Computed values

Compound, Space group, Case, Functional, Remark, Result, observed
zinc-blende ZnSe, "F-43m, No. 216", (001)-plane biaxial strain: -2%, GGA-PBEsol, -, mass density 5.464 g/cm^3; mean nearest-neighbour distance 2.425 angstrom; min. Zn–1NN distance 2.425 angstrom; longest Zn bond length in the first coordination shell 2.425 angstrom; strain perpendicular to the (001) plane 2.375 %, "unstrained ZnSe (cubic, F-43m): density 5.266 g/cm³ (300 K)"
rock-salt CsF, -, (001)-plane biaxial strain: -1%, GGA-PBEsol, -, harmonic average of the effective mass of holes over crystal directions 1.722 m_e; ΔE vs. the undeformed cell 1.322 meV per atom; mean biaxial stress (tension positive) -0.612 GPa, -
Li8S3O, Pm-3m, -, GGA-PBEsol, -, compression modulus 48 GPa, -
fluorite-type LaH2, -, "-1.5% biaxial strain in (001), no Poisson relaxation", GGA-PBEsol, -, "density of states N(E) averaged over approximately E_F ± 0.2 eV 0.310 states/eV per atom; average band velocity magnitude at E_F 5.172 10⁵ m/s; ħω_p (directional average) 4.025 eV; ħω_p,ab 4.056 eV; free-carrier plasma energy in the c direction 3.963 eV; ρ_0λ averaged over transport directions 16.36 10⁻¹⁶ Ω m²", "LaH2 (Fm-3m): plasma energy 3.88 eV (film, ellipsometry)"
trigonal TiMoC, "P3m1, No. 156", -, DFT-LDA, -, density of states N(E) averaged over approximately E_F ± 0.2 eV 0.637 states/eV per atom; average band velocity magnitude at E_F 2.039 10⁵ m/s, -
tetragonal SrCu2Se2, "I4/mmm, No. 139", -, DFT-LDA, doubtful, CBM effective mass 0.22 m_e, -
AlBP2, R3m, -2% uniaxial strain along [11-20], GGA-PBEsol, -, lattice parameter along the a axis 3.501 angstrom; unit-cell edge length c 17.93 angstrom; mass density 2.644 g/cm^3; mean nearest-neighbour distance 2.069 angstrom; min. B–1NN distance 1.966 angstrom; longest B bond length in the first coordination shell 2.121 angstrom, -
In2PSb, P-4m2, -, PBE+D3, -, "C44 30.29 GPa; polycrystalline Poisson's ratio ν (Hill average) 0.291; calculated Vickers hardness (empirical relation) 3.577 GPa; speed of sound (longitudinal, polycrystalline) 3.952 km s⁻¹; transverse sound velocity v_t of the polycrystalline aggregate 2.145 km s⁻¹; Debye characteristic temperature from elastic data 227.2 K", -
tetragonal LaMo2B2, "I4/mmm, No. 139", -, optB88-vdW, -, density of states N(E) averaged over approximately E_F ± 0.2 eV 0.294 states/eV per atom, -
LiBaAs, P-6m2, at 1.5 GPa, WC, -, harmonic average of the effective mass of holes over crystal directions 0.123 m_e, -
zinc-blende CdS, -, -, DFT-LDA, -, modulus of rigidity (Hill average) 18.35 GPa; E_VRH 50.51 GPa; C11 81.50 GPa; C12 61.53 GPa; C44 27.54 GPa, "CdS (P63mc): shear modulus 15 GPa; CdS (hexagonal, P63mc): Young's modulus 42 GPa (293 K, polycrystal average from single-crystal data)"
Ga3P2As, I-4m2, -, GGA-PBEsol, without LO-TO splitting, top zone-centre optical mode 362 cm^-1, -